First-principles data

In experiments on PdTe (P63/mmc), the band gap is 0 eV (a metal, no gap). Calculations on PdTe (P63mc) with WC yield a theoretical VBM–CBM gap of 0.00 eV. When LiGaSe2 (Pna21) is measured, the band gap is 3.13 eV (295 K, optical transmittance). Calculations on lithium gallium selenide (LiGaSe₂) (Ibam, No. 72) with HSE06+D3 yield a theoretical VBM–CBM gap of 2.69 eV. Calculations on CaBeNH (P3m1, No. 156) with PBEsol+D3(BJ) yield a hole effective mass m_h* harmonically averaged over directions of 0.374 mₑ. Calculations on CsOsBr6 (R-3m) (at 4 GPa) with GGA-PBEsol yield a theoretical VBM–CBM gap of 0.00 eV. With HSE, we obtain for chromium palladium aluminum sulfide (Cr₄PdAlS₈) (F4̄3m, No. 216) (spins up-up-down-down) a maximum site-projected spin moment of 2.938 μ_B. With r²SCAN, we obtain for magnesium lanthanum tantalum oxide (Mg₂LaTaO₆) (R3, No. 146) an elastic stiffness c13 of 69.47 GPa, an elastic stiffness c33 of 201.0 GPa, an elastic stiffness c44 of 59.77 GPa, a ν_H of 0.281, a polycrystalline longitudinal sound velocity of 5.883 km s⁻¹ and a transverse sound velocity v_t of the polycrystalline aggregate of 3.249 km s⁻¹. With r²SCAN, we obtain for ZrTa3C4 (Pm-3m) a cell volume per atom of 11.5 A^3/atom. In the lab, unstrained GeO2 (P42/mnm) shows a volume of 9.23 Å³/atom (diffraction). With r²SCAN, we obtain for GeO₂ (C2/m, No. 12) (+1% uniaxial strain along [001]) a cell volume per atom of 21.6 A^3/atom.